First-principles data

monoclinic AlLu$_2$O$_6$Sn$_3$ (space group C2/m, monoclinic)
functional: DFT (PBEsol)
B$_0$: 124 GPa

orthorhombic AgNa$_2$RbSSe (space group Imm2, orthorhombic)
functional: r2SCAN meta-GGA
m$_e$*: 0.19 m_0

Sc2RuCo (space group Fm-3m)
functional: WC
E$_f$: -0.47 eV per atom

monoclinic C$_3$GePbSi$_2$Sn (space group Cm, monoclinic)
functional: r2SCAN meta-GGA
average distance d$_{avg}$ from Si to the 3 nearest atoms: 1.957 Å
average distance d$_{avg}$ from Pb to the 3 nearest atoms: 2.342 Å

triclinic CsGeS$_2$Te (space group P1, triclinic)
functional: optB88-vdW
calculated minimum direct energy gap: 1.036 eV

tetragonal Au$_5$Cr$_2$Pt (space group I4/mmm, tetragonal)
functional: r2SCAN meta-GGA
DOS within ~0.2 eV of E$_F$: 0.419 states/eV per atom
spin polarization near the Fermi level: 58.77 %
largest on-site spin moment: 3.974 μ_B

monoclinic Hf$_2$In$_3$Mg$_6$Zr (space group C2/m, monoclinic), 2 GPa
functional: r2SCAN meta-GGA
unit cell dimension a: 10.79 Å
cell length b: 6.078 Å
lattice parameter c: 7.537 Å
crystal density: 6.306 g/cm³
nearest-neighbor distance averaged over all atoms: 3.037 Å
shortest Hf nearest-neighbour distance: 3.034 Å

tetragonal Co$_4$Zn (space group I4/m, tetragonal), 12 GPa
functional: LDA (VWN)
DOS within ~0.2 eV of E$_F$: 1.226 states/eV per atom
spin polarization near the Fermi level: -64.73 %
largest on-site spin moment: 1.441 μ_B

tetragonal NaHS (sodium bisulfide) (space group I4/m, tetragonal), biaxially strained by -2.4% in the (001) plane
functional: r2SCAN meta-GGA
ΔE vs. the undeformed cell: 3.054 meV/atom
average in-plane stress (tensile positive): -1.262 GPa

orthorhombic Al$_3$As$_2$N (space group Imm2, orthorhombic)
functional: r2SCAN meta-GGA
volume per atom: 17.8 Å³ per atom

cubic In$_2$Pt (space group Fm$\bar{3}$m, cubic)
functional: PET-OMAD-S (machine-learned potential)
volume per atom: 21.6 Å³ per atom
measured: volume = 21.48 Å³/atom (diffraction)

tetragonal Al$_3$Ni$_2$V (space group P4/mmm, tetragonal)
functional: DFT (PBEsol)
remark: without LO-TO splitting
ω$_{max}$(Γ): 358 cm⁻¹

L10 NiPd (space group P4/mmm, tetragonal)
functional: r²SCAN+SOC
DOS within ~0.2 eV of E$_F$: 1.264 states/eV per atom
largest on-site spin moment: 0.912 μ_B
magnitude of the largest atomic orbital magnetic moment: 0.080 μ_B

cubic IrPTi (space group F$\bar{4}$3m, cubic), 2 GPa
functional: SevenNet-0 (machine-learned potential)
remark: without LO-TO splitting
ω$_{max}$(Γ): 247 cm⁻¹

monoclinic Mg$_4$N$_6$NbTa (space group C2, monoclinic)
functional: PET-OMAD-S (machine-learned potential)
S-wave velocity of the polycrystalline material: 3.705 km s⁻¹
Θ$_D$ (elastic): 534.7 K

A15 IrNb$_3$
functional: PET-OMAD-S (machine-learned potential)
remark: without LO-TO splitting
ω$_{max}$(Γ): 274 cm⁻¹

cubic InIrMgZr (space group F$\bar{4}$3m, cubic)
functional: LAK
E$_f$: -0.60 eV per atom

MgZn3O4 (space group P-43m), -1.5% uniaxial strain along [001]
functional: WC
volume per atom: 11.9 Å³ per atom

monoclinic Ba$_3$Ga$_2$Pd$_3$SiZn$_3$ (space group Cm, monoclinic)
functional: HSE06 hybrid DFT
volume per atom: 24.7 Å³ per atom

cubic V (vanadium metal) (space group Im$\bar{3}$m, cubic), b.c.c. input cell
functional: PBEsol+DMFT
maximum dynamically screened moment of a d shell in the paramagnetic state: 0.339 μ_B
largest equal-time local magnetic moment of any d shell: 1.934 μ_B
ratio of the quasiparticle effective mass to the band mass: 1.359

monoclinic BiClHg$_3$I$_2$ (space group Pm, monoclinic)
functional: SCAN+rVV10
volume per atom: 35.9 Å³ per atom

triclinic AlGa$_3$Se$_8$ (space group P1, triclinic)
functional: r²SCAN+D4
remark: doubtful: it includes the strain energy of another functional's geometry
energy of mixing ΔE$_{mix}$ (reference states: GaSe$_2$ and AlSe$_2$, both in space group P$\bar{1}$): 1.319 meV/atom

hexagonal BaSbSi (space group P$\bar{6}$m2, hexagonal), lattice fixed to that of BaGeSi
functional: r2SCAN meta-GGA
c-axis resistivity–mean free path product: 34.18 10⁻¹⁶ Ω m²

orthorhombic Hg$_2$MgSe$_2$Te (space group Imm2, orthorhombic)
functional: TM
remark: doubtful: the gap is so narrow that the bands may be inverted
m$_e$*: 0.04 m_0